DFT results

ScZrRuPt (space group F-43m), +2% biaxial strain in the (001) plane by PET-OMat-S (machine-learned potential) => energy relative to the unstrained cell 2.649 meV/atom, mean in-plane stress, positive in tension 1.841 GPa
monoclinic Pt₂NbTaS₆Se₂ (space group Cm) by SCAN+rVV10 => density of states within about 0.4 eV of the Fermi level 0.327 states/eV per atom, energy of mixing from NbPtS3Se and TaPtS3Se in the Pm structure -0.119 meV/atom
CsRbNa2S2 (space group P4mm) by DFT (LDA) => volume 27 Å³ per atom
orthorhombic TaZr₃C₄ (space group Cmmm) by DFT-r2SCAN => resistivity at 300 K 17 μΩ cm
scrutinyite-type tin dioxide, +0.8% (001) biaxial strain by CHGNet 0.3.0 (machine-learned potential) => energy relative to the unstrained cell 0.975 meV/atom, mean in-plane stress, positive in tension 1.526 GPa
tetragonal Ti₃TaC₂N₂ (space group P4/mmm) by GFN1-xTB (tight binding) => lowest optical phonon at the zone centre (negative if imaginary) 171.0 cm⁻¹
trigonal ZnCdMg₂S₄ (space group P3m1) by DFT-HSE06 => calculated band gap 3.1 eV
trigonal Sn₂AlPd₉ (space group P3̄m1) by DFT-r2SCAN => density 10.89 g/cm³, mean distance to the nearest neighbour 2.769 Å, lattice constant a 5.602 Å, lattice constant c 6.860 Å, mean distance from Sn to its 12 nearest neighbours 2.812 Å, mean distance from Al to its 12 nearest neighbours 2.779 Å
tetragonal AlWNbTi (space group P4mm), 5 GPa by PET-MAD-S 1.6 (machine-learned potential) => volume 16 Å³ per atom
TiAl3-type Ni₃Ta, -1.2% (001) biaxial strain by PET-OMat-S (machine-learned potential) => volume 12 Å³ per atom [observed: unstrained Ni3Ta (I4/mmm): volume = 12.26 Å³/atom (diffraction)]
cubic CuTi₃ (space group Fm3̄m) by DFT-HSE06 (remark: doubtful: the cells may be in different spin or electronic states, so their differences needn't come from the stated change) => formation energy 0.1 eV per atom
monoclinic ZrBa₂Li₂S₅ (space group C2/m), -0.5% (001) biaxial strain by DFT-r2SCAN (remark: without LO-TO splitting) => highest zone-center phonon frequency 458 cm⁻¹
orthorhombic germanium monosulfide, under uniaxial strain of +0.8% in the [001] direction by rVV10 => volume 22 Å³ per atom [observed: unstrained GeS (Pnma): volume = 20.48 Å³/atom (diffraction)]
tetragonal AlGa₂PAs₂ (space group I4̄m2) by BEEF-vdW => volume 23 Å³ per atom
A15 Cr₃Ge, -1.5% (111) biaxial strain by CHGNet 0.3.0 (machine-learned potential) => energy relative to the unstrained cell 3.231 meV/atom, mean in-plane stress, positive in tension -2.993 GPa
tetragonal GaPd₈ (space group I4/mmm) by DFT-PBEsol => elastic constant C33 236.7 GPa, elastic constant C44 81.56 GPa, Poisson's ratio (Hill average) 0.381, longitudinal speed of sound in a polycrystal 4.774 km/s, transverse speed of sound in a polycrystal 2.097 km/s, elastic Debye temperature 289.6 K